| formula | space group | case | functional | remark | result | experiment |
|---|---|---|---|---|---|---|
| Ti2ZnMg3Si2O12 | P1, triclinic | - | LAK | - | ΔEf -3.01 eV per atom | - |
| SnCdPb2Se2S2 | Pm, monoclinic | - | PBEsol | - | a-axis lattice constant 7.200 Å; unit cell dimension b 4.138 Å; cell parameter along the c axis 20.05 Å; D_calc 7.233 g cm⁻³; mean distance to the closest neighbouring atom 2.859 Å; lattice angle β of the conventional cell 90.17 deg | - |
| cassiterite (SnO2) | - | -0.75% biaxial strain in the (100) plane | LDA | - | directionally averaged hole effective mass (harmonic mean) 1.397 m0; strain energy per atom 0.899 meV/atom; average in-plane normal stress (+ tensile, − compressive) -1.655 GPa | - |
| wolframite-type MoMgO4 | P2/c, monoclinic | - | r²SCAN | - | median energy of optical transitions 6.185 eV | - |
| CoPd4Zn | P4/mmm | - | PBEsol | doubtful | MAE (positive for easy axis) -0.061 meV/atom | - |
| Hf2Si | I4/mcm, tetragonal | -3% uniaxial strain along [100] | PBEsol | - | density of states within about 0.2 eV of the Fermi energy 0.425 states/eV per atom; strain energy per atom 12.02 meV/atom; σ_uniaxial (tensile > 0) -6.954 GPa | - |
| SiH4 | I-43m, cubic | - | AFQMC | - | E_coh 2.856 eV per atom | - |
| AlIn4P3Sb2 | Imm2, orthorhombic | - | r²SCAN | - | ΔEf -0.31 eV per atom | - |
| Au3La3Sb2AsH3 | R3, rhombohedral | - | PBEsol | - | min. optical phonon freq. at Γ (imag. as negative) 48.09 1/cm | - |
| ZnHg3S2Se2 | P3m1, trigonal | - | Stillinger-Weber (force field) | - | Hill shear modulus 23.96 GPa; VRH Young's modulus 64.03 GPa; single-crystal elastic constant C11 98.76 GPa; single-crystal elastic constant C12 51.24 GPa; single-crystal elastic constant C13 45.28 GPa; single-crystal elastic constant C33 104.6 GPa | - |
| In2Pd2AgAu | P3m1, trigonal | - | PBEsol | - | density of states within about 0.2 eV of the Fermi energy 0.383 states/eV per atom | - |
| InZnAsSe | R3m, rhombohedral | +3% biaxial strain in the (0001) plane | SevenNet-0 (machine-learned potential) | - | strain energy per atom 11.81 meV/atom; average in-plane normal stress (+ tensile, − compressive) 2.199 GPa | - |
| ZrCuAu2Te4 | I-42m, tetragonal | - | optB88-vdW | doubtful: it includes the strain energy of another functional's geometry | ΔEf -0.16 eV per atom | - |
| CrS2 | Fmm2, orthorhombic | on the lattice of VS2 | r²SCAN+D3(BJ) | - | median energy of optical transitions 2.119 eV | - |
| Hg3PbTe4 | P-43m, cubic | - | PBEsol | - | longitudinal sound speed in the polycrystalline material 2.408 km s⁻¹; isotropic aggregate VS 0.750 km s⁻¹; elastic Debye temperature θD 75.98 K; directionally averaged hole effective mass (harmonic mean) 0.930 m0 | - |
| AgPd2Eu2 | C2/c, monoclinic | - | MACE-MPA-0 (machine-learned potential) | without LO-TO splitting | highest-frequency Γ mode without LO–TO splitting 165 1/cm | - |
| 1T-HfSe2 | P-3m1, trigonal | +4.5% uniaxial strain along [1-100], other dimensions held | rev-vdW-DF2 | - | theoretical minimum direct energy gap 1.138 eV | unstrained HfSe2 (1T, P-3m1): smallest direct gap 2.02 eV (reflectivity) |
| Pd3Ni3Ta2Mg4 | P4/mmm, tetragonal | - | PET-OMat-S (machine-learned potential) | - | cell volume per atom 15.2 A^3/atom | - |
| W4CuAgGa2 | Pm | +3% biaxial strain in the (001) plane | PBEsol | - | cell volume per atom 15.7 A^3/atom | - |
| BiGaMg2O6 | R3, rhombohedral | - | r²SCAN | - | cell volume per atom 10.9 A^3/atom | - |
| ReCo2Si | Fm-3m | - | PBEsol | - | cell volume per atom 11.7 A^3/atom | - |
| Zr2LaMg3 | P4/mmm, tetragonal | - | BEEF-vdW | - | ΔEf 0.06 eV per atom | - |
| hexagonal Gd2O3 | - | +1.6% biaxial strain in the (11-20) plane | TASK | - | net spin moment 2.80 μ_B/atom | - |
| L12 Pd3Ti | - | -2.4% uniaxial strain along [111] | EAM (force field) | - | cell volume per atom 15.6 A^3/atom | unstrained Pd3Ti (Pm-3m): volume 13.94 Å³/atom (diffraction) |